DFT results

crystal  symmetry  method  remark  energy of formation [eV/atom]  experiment
trigonal Zn2PI  No. 156  r2SCAN+D3(BJ)  doubtful: it includes the strain energy of another functional's geometry  -0.43  -
trigonal Li2F  No. 164  DFT (PBEsol)  -  -2.02  -
tetragonal zirconium titanate (ZrTiO4)  No. 115  r2SCAN meta-GGA  -  -3.41  ZrTiO4 (orthorhombic alpha-PbO2 type, disordered, Pbcn): formation enthalpy = -3.481 eV/atom (powder, 298 K, oxide-melt solution calorimetry with tabulated oxide enthalpies)
monoclinic InGaPSb  No. 8  vdW-DF-cx  -  -0.09  -
orthorhombic Ti2VWSi8  No. 21  LAK  doubtful: it includes the strain energy of another functional's geometry  -0.34  -
hexagonal Ti3Co3Ge2Si  No. 174  MACE-MPA-0 (machine-learned potential)  -  -0.66  -
orthorhombic GaB3N3Sb  No. 25  PBE+D3(BJ)  -  -0.15  -
monoclinic Mg3CdF8  No. 10  DFT (PBEsol)  -  -3.18  -
orthorhombic Au4CuIn2Sn  No. 25  r2SCAN meta-GGA  -  -0.09  -
trigonal Pb3Si3CGe5  No. 156  DFT (PBEsol)  -  0.45  -
rhombohedral Mg5S4Se  No. 160  DFT-LDA  doubtful: it includes the strain energy of another functional's geometry  -1.53  -
orthorhombic Cd2Zn2S3Se  No. 25  PET-MAD-S 1.6+D3(BJ) (machine-learned potential)  -  -0.90  -